| compound | space group | observed | method | remark | result |
|---|---|---|---|---|---|
| neodymium orthoferrite (NdFeO3) | #62 | a = 5.584, b = 7.764, c = 5.453 Å (powder XRD, on the paper's own axes) | AM05 | - | a-axis lattice constant 5.627 Å; b 7.690 Å; cell length c 5.386 Å |
| C15 LaPt2 | - | a = 7.774 Å (diffraction) | PBE0 | - | a-axis lattice constant 7.806 Å |
| cubic BaTiO3 | Pm-3m | a = 4.031 Å (cubic) | BEEF-vdW | - | a-axis lattice constant 4.034 Å |
| 1T-titanium disulfide | #164 | a = 3.41, c = 5.702 Å (298 K, powder X-ray diffraction) | BLYP | it relaxed far from the starting structure | a-axis lattice constant 3.499 Å; cell length c 11.475 Å |
| EuGa2Se4 | Fddd | a = 12.736, b = 21.336, c = 21.579 Å (diffraction, on the paper's own axes) | PBE0 | - | a-axis lattice constant 12.821 Å; b 21.492 Å; cell length c 21.881 Å |
| orthorhombic perovskite neodymium gallate | - | a = 5.495, b = 7.687, c = 5.418 Å (diffraction, on the paper's own axes) | RPBE | - | a-axis lattice constant 5.682 Å; b 7.874 Å; cell length c 5.510 Å |
| calcium iridate (CaIrO3) | #63 | a = 3.135, b = 9.876, c = 7.295 Å (2 K, diffraction, on the paper's own axes) | LAK | - | a-axis lattice constant 3.199 Å; b 9.937 Å; cell length c 7.312 Å |
| Na2CdGe2Se6 | #9 | - | rVV10 | - | a-axis lattice constant 7.594 Å; b 13.405 Å; cell length c 12.323 Å; β 98.19 deg |
| Cu2CdSiS4 | Pmn21 | a = 7.6, b = 6.48, c = 6.25 Å (diffraction, on the paper's own axes) | r²SCAN0 | - | a-axis lattice constant 7.617 Å; b 6.472 Å; cell length c 6.244 Å |
| Hf3Ge2 | P4/mbm | a = 7.06, c = 3.72 Å (U3Si2 type) | revPBE+D3 | - | a-axis lattice constant 7.077 Å; cell length c 3.650 Å |
| fcc gold | - | a = 4.079 Å (fcc, 298 K, X-ray diffraction) | vdW-DF-cx | - | a-axis lattice constant 4.094 Å |
| β-barium orthotitanate | - | - | AM05 | - | a-axis lattice constant 6.137 Å; b 7.645 Å; cell length c 11.814 Å; β 117.33 deg |
| RbBa2P5O15 | #7 | - | optB86b-vdW | - | a-axis lattice constant 8.693 Å; b 7.307 Å; cell length c 13.867 Å; β 128.44 deg |
| CsGdHgSe3 | #63 | a = 4.238, b = 15.73, c = 11.011 Å (153 K, diffraction, on the paper's own axes) | revPBE | - | a-axis lattice constant 4.402 Å; b 16.814 Å; cell length c 11.386 Å |
| wurtzite beryllium oxide | #186 | a = 2.7, c = 4.38 Å (wurtzite) | revPBE+D3 | - | a-axis lattice constant 2.685 Å; cell length c 4.361 Å |
| cesium silver bismuth bromide (Cs2AgBiBr6) | #225 | a = 11.271 Å (double perovskite) | DFT (r2SCAN) | - | a-axis lattice constant 11.347 Å |